Simulation summary

double perovskite La2MnTiO6 by hybrid DFT (HSE06) => highest vibration at Γ, without the longitudinal shift, in HSE06 692 cm⁻¹, strength of the strongest infrared line in HSE06 1268 km/mol per formula unit, strength per volume of all the infrared lines in HSE06 93.05 km/mol per Å³, share of the strongest infrared line in the strength of all, in HSE06 11 %
CuNiMnO4 (space group Imma) by hybrid DFT (HSE06) => highest vibration at Γ, without the longitudinal shift, in HSE06 705 cm⁻¹, strength of the strongest infrared line in HSE06 1738 km/mol per formula unit, strength per volume of all the infrared lines in HSE06 69.05 km/mol per Å³, share of the strongest infrared line in the strength of all, in HSE06 35 %, frequency of the strongest infrared line in HSE06 411 cm⁻¹
AgCd2AlS4 (space group Cm) by hybrid DFT (HSE06) => highest vibration at Γ, without the longitudinal shift, in HSE06 461 cm⁻¹, strength of the strongest infrared line in HSE06 437 km/mol per formula unit, strength per volume of all the infrared lines in HSE06 13.37 km/mol per Å³, share of the strongest infrared line in the strength of all, in HSE06 17 %
Mg2HgCdS4 (space group I-42m) by hybrid DFT (HSE06) => highest vibration at Γ, without the longitudinal shift, in HSE06 339 cm⁻¹, strength of the strongest infrared line in HSE06 882 km/mol per formula unit, strength per volume of all the infrared lines in HSE06 14.35 km/mol per Å³, share of the strongest infrared line in the strength of all, in HSE06 32 %
BaAg2SiSe4 (space group I-42m) by hybrid DFT (HSE06) => highest vibration at Γ, without the longitudinal shift, in HSE06 419 cm⁻¹, strength of the strongest infrared line in HSE06 658 km/mol per formula unit, strength per volume of all the infrared lines in HSE06 7.55 km/mol per Å³, share of the strongest infrared line in the strength of all, in HSE06 41 %, frequency of the strongest infrared line in HSE06 419 cm⁻¹
AgMg2InS4 (space group Cm) by hybrid DFT (HSE06) => highest vibration at Γ, without the longitudinal shift, in HSE06 377 cm⁻¹, strength of the strongest infrared line in HSE06 447 km/mol per formula unit, strength per volume of all the infrared lines in HSE06 13.62 km/mol per Å³, share of the strongest infrared line in the strength of all, in HSE06 17 %, frequency of the strongest infrared line in HSE06 280 cm⁻¹
MgB4 (space group Pnma) by HSE06+D3 => highest vibration at Γ, without the longitudinal shift, in HSE06 1195 cm⁻¹, share of the strongest infrared line in the strength of all, in HSE06 28 %, strength of the strongest infrared line in HSE06 396 km/mol per formula unit, strength per volume of all the infrared lines in HSE06 33.24 km/mol per Å³, frequency of the strongest infrared line in HSE06 148 cm⁻¹
LiInTe2 (space group I-42d) by HSE06+D3 => highest vibration at Γ, without the longitudinal shift, in HSE06 373 cm⁻¹, scattering efficiency of the strongest Raman line above 50 cm⁻¹ in HSE06 2810.5 10⁻⁹ per cm and steradian, share of the strongest Raman line in the spectrum's area, in HSE06 43 %, scattering efficiency of all the Raman lines above 50 cm⁻¹, longitudinal ones aside, in HSE06 6485.8 10⁻⁹ per cm and steradian, frequency of the strongest Raman line in HSE06 123 cm⁻¹
Mn7Si3O14 (space group P21) by hybrid DFT (HSE06) => highest vibration at Γ, without the longitudinal shift, in HSE06 978 cm⁻¹, strength of the strongest infrared line in HSE06 1521 km/mol per formula unit, strength per volume of all the infrared lines in HSE06 59.62 km/mol per Å³, share of the strongest infrared line in the strength of all, in HSE06 9 %, frequency of the strongest infrared line in HSE06 889 cm⁻¹
CuCd2GaS4 (space group Cm) by hybrid DFT (HSE06) => highest vibration at Γ, without the longitudinal shift, in HSE06 353 cm⁻¹, strength of the strongest infrared line in HSE06 406 km/mol per formula unit, strength per volume of all the infrared lines in HSE06 10.80 km/mol per Å³, share of the strongest infrared line in the strength of all, in HSE06 20 %, frequency of the strongest infrared line in HSE06 262 cm⁻¹
bunsenite (nickel(II) oxide) by hybrid DFT (HSE06) => highest vibration at Γ, without the longitudinal shift, in HSE06 382 cm⁻¹, strength of the strongest infrared line in HSE06 1120 km/mol per formula unit, strength per volume of all the infrared lines in HSE06 61.56 km/mol per Å³, share of the strongest infrared line in the strength of all, in HSE06 100 %, frequency of the strongest infrared line in HSE06 382 cm⁻¹; vs measured: highest zone-centre phonon = 399 cm⁻¹ (at room temperature, by infrared reflectivity, on a single crystal)
lithium titanyl phosphate (space group Pnma) by hybrid DFT (HSE06) => highest vibration at Γ, without the longitudinal shift, in HSE06 1163 cm⁻¹, scattering efficiency of the strongest Raman line above 50 cm⁻¹ in HSE06 564.8 10⁻⁹ per cm and steradian, scattering efficiency of all the Raman lines above 50 cm⁻¹, longitudinal ones aside, in HSE06 1152.8 10⁻⁹ per cm and steradian, share of the strongest Raman line in the spectrum's area, in HSE06 49 %, frequency of the strongest Raman line in HSE06 761 cm⁻¹